Computed values

crystal, symmetry, case, method, remark, result, lab value
Al2NiPtCo4, C2/m, "substitutional Sn on the Al site, sublattice concentration 1/8", HSE12, -, electronic DOS in a window of about ±0.4 eV centered on the Fermi energy 0.198 states/eV per atom; electron spin polarization in an energy window around EF 8.84 %; net spin magnetic moment per cell 34.65 μ_B; highest spin moment of any atom 2.294 μ_B, -
high-temperature hexagonal Al2BaO4, -, -, DD-RSH-CAM, -, theoretical largest gap near EF 7.805 eV; theoretical energy gap between occupied and unoccupied states 7.805 eV, "Al2BaO4 (P63): optical gap = 6.5 eV (roughly, at 10 K, by ultraviolet excitation spectroscopy, on a powder)"
BiSc2O, P4/nmm, "neutral O vacancy, 32 atoms per supercell, pure elements as reference", DFT (PBEsol), -, defect formation enthalpy ΔHf 5.77 eV, -
monoclinic Nb6C5, C2/m, "Hf substituting for Nb (site 1 of 2), 1 in 18", BEEF-vdW, doubtful: it includes the strain energy of another functional's geometry, substitution energy E_sub -0.77 eV, -
Ti2Ru3Ni2Al3, C2/m, "(110) surface, 8.0 Å film", HSE06 hybrid DFT, -, vacuum work function 4.41 eV, -
SnPt2Se6, P-31m, -, mBEEF, doubtful: it includes the strain energy of another functional's geometry, formation energy per atom -0.40 eV atom⁻¹, -
Rh2Tl2Cs4BrCl11, Pm, mid pair, DFT (PBEsol), -, theoretical largest gap near EF 1.366 eV; theoretical energy gap between occupied and unoccupied states 1.366 eV, -
InHgCl, I4/mmm, "substitutional Zn on the In site, sublattice concentration 1/10", r²SCAN+rVV10, -, cell length a 4.315 Å; length of lattice vector c 17.38 Å; average distance from the impurity site to the 9 nearest atoms 3.056 Å; relative change in volume per atom -1.947 %, -